Computed values

## Na3As-type Na3Sb
PBEsol results
energy of formation: -0.43 eV/atom
expt.: formation enthalpy -197.5 kJ/mol (298 K)

## 3R-WS2 [R3m], sheet, 2 layers
rev-vdW-DF2 results
remark: doubtful
mean electron mass: 0.67 m_e

## Hg2SeTe [P3m1], (11-20) face, d_slab = 4.6 Å
PBE results
surface energy: 0.05 J/m2

## Al2GaIn3Sb6 [P3m1], neutral missing In atom (VIn) (site 1 of 3), vs. pure elements, 36 atoms/cell
r²SCAN results
remark: doubtful
defect formation energy: 2.44 eV

## Mo2C [Pbcn], (010) surface, 6.1 Å film
SevenNet-l3i5 (machine-learned potential) results
surface energy: 2.90 J/m2

## wurtz-stannite MnCu2SiS4
r²SCAN results
density: 3.819 g/cm³
mean distance to the nearest neighbour: 2.210 Å
lattice constant a: 7.489 Å
lattice constant b: 6.379 Å
lattice constant c: 6.158 Å
mean distance from Si to its 4 nearest neighbours: 2.142 Å
expt.: density 3.7431 g/cm³ (orthorhombic, calculated from X-ray cell), a = 7.526, b = 6.424, c = 6.182 Å (2 K, neutron powder diffraction, on the paper's own axes)

## CGeSi6 [P3m1], (11-20) face, d_slab = 5.5 Å
PBE results
work function: 4.98 eV

## MoNbB4 [P6/mmm], neutral missing Mo atom (VMo), vs. pure elements, 24 atoms/cell
PBE results
remark: doubtful: it includes the strain energy of another functional's geometry
defect formation energy: -0.15 eV

## Sn2GeSi [P-4m2], neutral Sn-on-Ge antisite defect (SnGe), referenced to the elemental phases, 32 atoms per supercell, biaxial ε∥ = +0.5% in (001)
PBEsol results
defect formation energy: 0.11 eV

## Sn2Ge3CSi4 [Cm]
MACE-MPA-0 (machine-learned potential) results
energy of formation: 0.26 eV/atom

## AlRe2Y2Sb [Amm2], (010) face, d_slab = 4.2 Å
PBE results
density of states within about 0.2 eV of the Fermi level: 0.847 states/eV per atom

## AgAl3 [P4/mmm], neutral C interstitial, under -1% of biaxial strain in the (001) plane, 32-atom cell, Ag-rich
TPSS results
remark: doubtful: it includes the strain energy of another functional's geometry
defect formation energy: 1.22 eV

## TiZrN2 [P4/mmm], neutral Zr-on-Ti antisite defect (ZrTi), 32 atoms/cell
PBEsol results
mean outward shift of the defect site's first shell of neighbours: 0.052 Å
largest shift of a host atom: 0.053 Å

## VGe3 [Pm-3n], Si-for-Ge substitution (Si_Ge), x_Si = 16.7%
PBEsol results
density of states within about 0.4 eV of the Fermi level: 0.642 states/eV per atom
spin polarisation near the Fermi level: -24.33 %
net spin moment of the cell: 2.972 μB
largest spin moment on one atom: 1.254 μB

## Hf3C2N [Immm], (010) surface, 4.6 Å film
PBEsol results
theoretical band gap: 0.00 eV

## Sn2GeSeTe2 [P3m1]
optB86b-vdW results
theoretical smallest direct gap: 0.436 eV

## KGeI3 [R3m]
LDA results
highest zone-centre vibration of the computed cell: 173.2 cm⁻¹

## Ti4C3N [Pm-3m], S-for-C substitution (SC), 1/12 substitution
vdW-DF results
remark: doubtful: it includes the strain energy of another functional's geometry
substitution energy: 0.33 eV

## Zn2C [P42/mnm]
r²SCAN results
volume: 12.5 Å³/atom

## VSrN2 [P21/c], (010) face, d_slab = 7.3 Å
PBE results
remark: doubtful: it includes the strain energy of another functional's geometry
surface energy: 1.37 J/m2

## GaInN2 [Pmc21], (010) face, d_slab = 17.7 Å
HSE06@PBE results
ionization energy: 5.87 eV

## ZrHfC2 [R-3m], neutral missing Hf atom (VHf), 28 atoms/cell
PBEsol results
density of states within about 0.4 eV of the Fermi level: 0.296 states/eV per atom

## Fe3Sn [P63/mmc], (0001) surface, 4.3 Å film
PBEsol results
work function: 4.59 eV

## Al2NiPt [I4/mmm]
r²SCAN results
lattice constant a: 4.142 Å
lattice constant c: 12.33 Å
density: 9.661 g/cm³
mean distance to the nearest neighbour: 2.524 Å
shortest distance between two atoms: 2.512 Å